Computed values

| Compound | Symmetry | System | Method | Remark | Computed band-gap energy [eV] | experiment |
|---|---|---|---|---|---|---|
| beta-NaFeO2-type MgSnN₂ | - | (100) face, 14.8 Å film | LDA | - | 0.32 | bulk MgSnN2 (alloy, Fm-3m): band gap 2.3 eV |
| HfNb₅C₄ | C2/m | - | HSEsol | - | 0.00 | - |
| Ruddlesden-Popper Ba2SnO4 | I4/mmm | - | PBEsol+D3 | - | 2.65 | - |
| Hf₆Zr₂C₄N | C2/m | - | HSE06 | - | 0.00 | - |
| Ba₂IrO₄ | I4/mmm | - | HSE03 | - | 0.00 | Ba2IrO4 (I4/mmm): band gap 0.11 eV (film, 295 K, optical absorption edge) |
| Mn₂SSe₂ | R3̄m | ultrathin sheet, 1 layer | HSEsol | - | 0.00 | - |
| Nb₃SBr₇ | P3m1 | ultrathin sheet, 2 layers | optB88-vdW | doubtful: the gap is so narrow that the bands may be crossed or inverted | 0.07 | - |
| InAl₅N₅As | Cm | - | r²SCAN | - | 0.00 | - |
| Cs₅CuSb₂ | R3̄m | - | HSE03 | - | 1.26 | - |
| Na₂LiCoH₆ | P3̄m1 | (112̄0) face, 7.5 Å film | r2SCAN+rVV10 | - | 1.77 | - |
| HfTiMoNi | P4mm | (110) face, 4.5 Å film | HSE06 | - | 0.00 | - |
| Ti₆In₂N | - | thin film exposing the (111) face, about 10 Å thick (on the ordered crystal's own axes), with Fe for the outermost In | LDA | - | 0.00 | - |
| V₄AuCuC₂ | P6̄m2 | (112̄0) face, 5.8 Å film | HSE06 | - | 0.00 | - |
| rhombohedral Ni3Se2 | R32 | (0001) surface, 19.0 Å film | r²SCAN | - | 0.00 | - |
| Sr₂PtIn₆ | P3̄m1 | (101̄0) face, 17.1 Å film | HSE06 | - | 0.00 | - |
| Ag₅Al₃ | - | thin film exposing the (100) face, about 9 Å thick ({103} on the underlying tetragonal axes), with Cu for the outermost Ag | HSE06 | - | 0.00 | - |
| Zn₂Hg₃Se₂Te₃ | Cm | - | HSE06 | - | 0.35 | - |
| In3Al2N2P3 | R3m | - | HSE12 | - | 0.00 | - |
| BaAgSbSe₃ | P2₁/m | - | N12-SX | - | 1.43 | - |
| CaWO4 | P2/c | (010) surface, 11.5 Å film | MGGAC | - | 4.43 | - |
| KBr₃ | P1̄ | (001) face, 7.0 Å film | r²SCAN | - | 2.47 | - |
| In₂AlGa₂As₄Sb | Cm | - | r²SCAN | - | 0.58 | - |
| Ir₆NiGa₅ | - | thin film exposing the (001) face, about 13 Å thick ({110} on the underlying cubic axes), with In for the outermost Ga | LDA | - | 0.00 | - |
| Hf₃Te₂ | I4/mmm | ultrathin sheet, 3 layers | HSE06+D3(BJ) | - | 0.00 | - |